Calculated properties

In the lab, PdSn (Pnma) shows a volume of 18.74 Å³/atom (diffraction). With r²SCAN, we obtain for PdSn (P2<sub>1</sub>3, no. 198) a volume of 19 Å^3/atom.
With r²SCAN, we obtain for ZnCdS<sub>2</sub> (I-42d, no. 122) a lowest q = 0 optical phonon frequency ν<sub>opt</sub> (minus sign if imaginary) of 65.22 1/cm, an orientationally averaged electronic relative permittivity ε<sub>r</sub>,∞ of 5.498 and a static refractive index n(0) averaged over directions of 2.345.
Calculations on Sr<sub>5</sub>Sb<sub>2</sub>OTe (P4/mmm, no. 123) with r²SCAN+rVV10 yield a volume of 32 Å^3/atom.
With HSE06, we obtain for SrPdAg<sub>4</sub> (P-6m2, no. 187) (-1% biaxial strain in the (10-10) plane) a volume of 21 Å^3/atom.
Calculations on InGa2N2As (P3m1) (at 15 GPa) with PBEsol yield a volume of 14 Å^3/atom.
With r²SCAN, we obtain for HfNbPd<sub>4</sub> (Pmmm, no. 47) (on the lattice of TaNbPd4) an average nearest-neighbour interatomic distance of 2.780 Å and an average distance from the Hf site to its 12 nearest neighbors of 2.812 Å.
With HSE12s, we obtain for CoW (Pm-3m, no. 221) (on the lattice of CoFe) a calculated band gap of 0.0 eV.
Calculations on La<sub>2</sub>YO<sub>3</sub> (P-3m1, no. 164) with LDA yield a calculated band gap of 0.0 eV.
With PBEsol, we obtain for Sr<sub>2</sub>ZnCuAs<sub>2</sub> (P-6m2, no. 187) a volume of 23 Å^3/atom.
With PBEsol, we obtain for In3GaP3As (R3m) (remark: doubtful: the gap is so narrow that the bands may be crossed or inverted) a calculated E<sub>g</sub>^dir of 0.096 eV.
With PBEsol, we obtain for Ga<sub>2</sub>Al<sub>4</sub>InP<sub>7</sub> (Cm, no. 8) (remark: doubtful) an effective mass of electrons of 0.35 m₀.
With BEEF-vdW, we obtain for HfPt<sub>2</sub>B<sub>2</sub> (I4/mmm, no. 139) a volume of 13 Å^3/atom.
With HSEsol, we obtain for Y<sub>2</sub>SnS (R-3m, no. 166) an elastic stiffness c13 of 84.10 GPa, an elastic stiffness c33 of 115.2 GPa, an elastic stiffness c44 of 41.01 GPa, an isotropic Poisson ratio (VRH) of 0.394, a polycrystalline P-wave velocity of 4.207 km s⁻¹ and a transverse wave speed c<sub>T</sub> in a polycrystalline solid of 1.763 km s⁻¹.
Calculations on MgZr<sub>2</sub>Si (P4/mmm, no. 123) with HSE06 yield a Debye temperature from elastic wave velocities of 390.2 K.
With PET-MAD-S 1.6+D3(BJ) (machine-learned potential), we obtain for alpha-mercury(II) sulfide (-0.8% biaxial strain in the (11-20) plane) a total energy per atom referenced to zero strain of 0.536 meV atom⁻¹ and an average of the two in-plane principal stresses (tension taken as positive) of -0.460 GPa.
Calculations on Zr<sub>2</sub>ZnAl (P4/mmm, no. 123) with LDA yield a density of electronic states g(E) within roughly 0.2 eV on either side of the Fermi level of 0.833 states/eV per atom and an average Fermi velocity of 3.303 10⁵ m/s.
With r²SCAN, we obtain for Hf<sub>3</sub>Ge<sub>3</sub>N<sub>8</sub> (R-3m, no. 166) a density ρ of 8.770 g/cm^3, an average nearest-neighbour interatomic distance of 1.974 Å, a unit-cell parameter a of 6.166 Å, a c-axis length of 14.93 Å and an average distance from Hf to its 6 nearest neighbors of 2.162 Å.
Calculations on La<sub>2</sub>GeCN<sub>4</sub>F<sub>2</sub> (C2/m, no. 12) with PBEsol yield a hole effective mass m<sub>h</sub>* harmonically averaged over directions of 0.805 m₀, an isotropic shear modulus μ (Hill approximation) of 34.19 GPa, an E<sub>VRH</sub> of 85.97 GPa, a highest phonon frequency at q = 0 for the cell used in the calculation of 1999 1/cm, an isotropic Poisson ratio (VRH) of 0.257 and a polycrystalline P-wave velocity of 4.447 km s⁻¹.
With r²SCAN, we obtain for TiCoSi (P-62m, no. 189) (+2.4% uniaxial strain along [11-20], other dimensions held) (remark: without LO-TO splitting) an ω<sub>max</sub>(Γ) of 442 1/cm.
With PBEsol, we obtain for AlB<sub>4</sub>N<sub>5</sub> (R3m, no. 160) a hole effective mass m<sub>h</sub>* harmonically averaged over directions of 0.977 m₀, an isotropic shear modulus μ (Hill approximation) of 242.0 GPa, an E<sub>VRH</sub> of 581.0 GPa, an elastic stiffness c11 of 694.4 GPa and an elastic stiffness c12 of 140.8 GPa.
With GW (G0W0@r²SCAN), we obtain for ZnSiN2 (R3m) a calculated E<sub>g</sub>^dir of 2.246 eV.
Calculations on zinc orthosilicate (Fd-3m, no. 227) with PBEsol (remark: without LO-TO splitting) yield an ω<sub>max</sub>(Γ) of 802 1/cm.
With MACE-MPA-0 (machine-learned potential), we obtain for In<sub>3</sub>BAsSb<sub>3</sub> (Pm, no. 6) a bulk modulus B<sub>0</sub> of 46 GPa.
Calculations on Pb<sub>4</sub>SnSe<sub>2</sub>Te<sub>3</sub> (R3m, no. 160) (-4.5% biaxial strain in the (0001) plane, other dimensions held) with PBEsol yield a total energy per atom referenced to zero strain of 46.28 meV atom⁻¹ and an average of the two in-plane principal stresses (tension taken as positive) of -5.874 GPa.